First-principles data

Formula; Symmetry; Functional; Result; expt.
cubic Rb2NaGdCl6; Fm-3m; r2SCAN+rVV10; "shear modulus 13 GPa; Young's modulus 33 GPa"; -
Y2Ni6Zn11; R-3m; r2SCAN; net magnetic moment 0.0 μB per atom; -
HoAuCd; P-62m; r2SCAN; volume 22 Å³ per atom; -
tetragonal Ti2NbFe3C; I4_1/amd; r2SCAN; "density 6.72 g/cm³; energy above competing phases 43 meV/atom; cohesive energy 5.71 eV/atom; states at Fermi level 0.59 per eV per atom"; -
monoclinic Ta4Pt5Si3; Pm; PBE; volume 16 Å³ per atom; -
Rb2CO3; P21/c; r2SCAN; volume 18 Å³ per atom; volume 17.98 Å³/atom (diffraction)
NaGe2VO6; C2/c; r2SCAN; computed band gap 1.1 eV; -
orthorhombic SrBeB2C; Pnma; r2SCAN; formation energy -0.3 eV per atom; -
trigonal bismuth tellurobromide; P3m1; HSE06 with spin-orbit coupling; computed band gap 0.6 eV; optical gap 0.55 eV (light polarised E parallel to c)
hexagonal Ti3Re3Si2B; P-6; r2SCAN; volume 14 Å³ per atom; -
tetragonal SrIr2As2; I4/mmm; PBE; "shear modulus 27 GPa; Young's modulus 73 GPa"; -
trigonal Bi3GaPoTe4; P3m1; r2SCAN+D4; volume 33 Å³ per atom; -